Computed values

orthorhombic CrI<sub>2</sub> (chromium(II) iodide) (space group #36), nanosheet, 4 layers
functional: LDA
remark: doubtful
cleaving energy: 0.24 J/m^2

rhombohedral YCl (yttrium monochloride) (space group #166), nanosheet, 2 layers
functional: vdW-DF-cx
work function φ: 4.63 eV

HfTiCSi (space group Pmc21), (010) surface, 4.8 Å film
functional: r2SCAN
near-Fermi-level density of states (DOS, window half-width ≈ 0.2 eV): 0.825 states/eV per atom

tetragonal Ti<sub>2</sub>Mo<sub>2</sub>CN (space group #119), (100) surface plane, 4.2 Å film
functional: LDA
work function φ: 3.85 eV

YMnAl, (100) film, about 10 Å thick (on the ordered crystal's own axes), with Ga for the outermost Al
functional: PBEsol
near-Fermi-level density of states (DOS, window half-width ≈ 0.2 eV): 0.998 states/eV per atom
near-E<sub>F</sub> spin polarization: -22.83 %
maximum atom-resolved spin moment: 2.785 μB

TiO (space group P-62m), (10-10) surface, 15.6 Å film
functional: MACE-MPA-0 (machine-learned potential)
surface energy γ: 1.14 J/m^2

marcasite iron ditelluride (space group #58)
functional: PBEsol
heat of formation: -0.28 eV/atom
lab value: formation enthalpy -17.3 kcal/mol (ε, 298 K)

Sn2Ge3 (space group Cm), In substituting for Sn (next to 1 Ge and 3 Sn), 12.5% In
functional: r2SCAN+D3(BJ)
near-Fermi-level density of states (DOS, window half-width ≈ 0.4 eV): 0.109 states/eV per atom

SiS2 (space group P21/c), sheet, 3 layers
functional: PBE+D3(BJ)
electron effective mass m*: 0.84 m_e

MoGeSi (space group I4mm), neutral Ge-on-Mo antisite, 27-atom cell, from the pure elements
functional: PET-OMAD-S (machine-learned potential)
energy of formation: 4.21 eV

rhombohedral ZrTaNbVC<sub>4</sub> (space group #160)
functional: SevenNet-0 (machine-learned potential)
V/N: 11.2 Å³ per atom

tetragonal Ga<sub>3</sub>AsSb<sub>2</sub> (space group #119), (100) surface plane, 8.5 Å film
functional: PBEsol
average distance from each atom to its closest neighbor: 2.545 Å
extent of the slab's atomic coordinates along the surface normal: 7.020 Å
minimum interatomic distance: 2.427 Å

orthorhombic FeNiB<sub>2</sub> (space group #31), (010) surface plane, 10.2 Å film
functional: r2SCAN
work function φ: 4.40 eV

rhombohedral NiO (nickel oxide) (space group #166), F<sub>O</sub>, 1 in 14
functional: PBEsol
remark: doubtful
net magnetic moment of the simulation cell (spin only): 0.002 μB
maximum atom-resolved spin moment: 1.259 μB

YScN<sub>2</sub>, (110)-oriented film, about 10 Å thick ({100} on the underlying cubic axes), with Al for the outermost Y
functional: LDA
calculated lowest direct bandgap: 0.329 eV

trigonal CdHg<sub>2</sub>SeTe<sub>2</sub> (space group #156), Cl<sub>Se</sub>, 1 in 4
functional: PBEsol
substitution energy: -0.15 eV

monoclinic InScO<sub>3</sub> (space group #12), (001) surface plane, 13.1 Å film
functional: PET-OMAD-S (machine-learned potential)
surface energy γ: 0.81 J/m^2

cubic AuBe (space group #198), neutral V<sub>Au</sub>, 32-atom cell
functional: PBEsol
avg. 1NN radial relaxation around the defect (+ outward, − inward): -0.037 Å
maximum atomic displacement in the host lattice: 0.149 Å

trigonal ordered Hf<sub>0.5</sub>Ti<sub>0.5</sub>Se<sub>2</sub> (space group #164), Sb<sub>Ti</sub>, 1 in 4
functional: r2SCAN
near-Fermi-level density of states (DOS, window half-width ≈ 0.4 eV): 0.173 states/eV per atom

TaSe2 (space group P63/mmc)
functional: PBE+D3(BJ)
unit-cell edge length a: 3.422 Å
unit cell dimension c: 12.66 Å
mass density: 8.764 g/cm^3
average distance from each atom to its closest neighbor: 2.595 Å
avg. interlayer spacing: 6.330 Å
lab value: a = 3.437 Å (2H), density 8.66 g/cm³ (2H)

trigonal MoSeTe (space group #156)
functional: HSE06@PBE
calculated electronic band gap: 0.62 eV

orthorhombic HfO<sub>2</sub> (hafnium oxide) (space group #61), (001) surface plane, 5.1 Å film
functional: PBE0@PBE
calculated lowest direct bandgap: 5.754 eV
lab value: bulk HfO2 (monoclinic, P21/c): smallest direct gap 5.61 eV (powder, 300 K, diffuse reflectance)

Ti2Ta2NbVC6 (space group Amm2), neutral C vacancy (site 3 of 6), 24-atom cell, from the pure elements
functional: PET-OMat-S (machine-learned potential)
energy of formation: 0.40 eV

hexagonal Ti<sub>3</sub>VWSi<sub>3</sub> (space group #182)
functional: optB88-vdW
V/N: 14.9 Å³ per atom